GGA-PBEsol run on ordered Si₀.₅Ge₂.₅N₄ [Pm] finished: lattice parameter a = 7.969 Å, lattice constant b = 3.054 Å, unit-cell parameter c = 7.985 Å
GGA-PBE run on VW₂N₃ [Amm2] finished: lattice parameter a = 2.810 Å, lattice constant b = 2.847 Å, unit-cell parameter c = 14.71 Å, mass per unit volume = 13.00 g/cm³, average distance from each atom to its closest neighbor = 2.144 Å, shortest interatomic contact = 2.128 Å
GGA-PBEsol run on ordered Ga₀.₅Al₀.₅Sb [P4̄m2] finished: lattice parameter a = 4.348 Å, unit-cell parameter c = 12.25 Å
r²SCAN run on Ga₃As₂P [I4̄m2], Ge_As, 1/10 substitution finished: lattice parameter a = 3.962 Å, unit-cell parameter c = 16.75 Å, average nearest-neighbor distance at the 4-coordinate dopant site = 2.409 Å, change in average atomic volume = 0.130 %
GGA-PBE run on In₂AlSb₃ [I4̄m2] finished: lattice parameter a = 4.596 Å, unit-cell parameter c = 19.48 Å, mass per unit volume = 5.020 g/cm³, average distance from each atom to its closest neighbor = 2.792 Å, shortest interatomic contact = 2.733 Å
GGA-PBEsol run on Rh₂Co₇Ag₃ [P3m1] finished: lattice parameter a = 2.628 Å, unit-cell parameter c = 25.38 Å
GGA-PBEsol run on MgAl₄ [P1̄] finished: lattice parameter a = 2.898 Å, lattice constant b = 5.000 Å, unit-cell parameter c = 6.488 Å, mass per unit volume = 2.541 g/cm³, average distance from each atom to its closest neighbor = 2.844 Å, shortest interatomic contact = 2.830 Å
r²SCAN run on LiRh₂Si₂ [P4/mbm] finished: lattice parameter a = 6.989 Å, unit-cell parameter c = 2.738 Å [expt.: a = 6.981, c = 2.746 Å (X-ray diffraction)]
rVV10 run on MnNiCl₂Br₂ [C2/m] finished: lattice parameter a = 12.21 Å, lattice constant b = 3.678 Å, unit-cell parameter c = 6.382 Å, mass per unit volume = 4.030 g/cm³, average distance from each atom to its closest neighbor = 2.517 Å, ∠(a, c) of the conventional cell = 98.10 °
GGA-PBE run on ordered Hf₀.₅Ti₀.₅O₂ [P4̄2₁m] finished: lattice parameter a = 4.755 Å, unit-cell parameter c = 6.201 Å, mass per unit volume = 6.877 g/cm³, average distance from each atom to its closest neighbor = 1.986 Å, shortest interatomic contact = 1.950 Å [expt.: Hf0.5Ti0.5O2 (Pbcn): density = 7.21 g/cm³]
GGA-PBE run on ordered PbS₀.₈Te₀.₂ [C2/m] finished: lattice parameter a = 14.30 Å, lattice constant b = 4.317 Å, unit-cell parameter c = 10.62 Å, mass per unit volume = 7.518 g/cm³, average distance from each atom to its closest neighbor = 2.985 Å, ∠(a, c) of the conventional cell = 119.5 °
GGA-PBEsol run on gray As [R-3m] finished: lattice parameter a = 3.789 Å, unit-cell parameter c = 10.08 Å [expt.: a = 3.76, c = 10.555 Å (powder, 298 K)]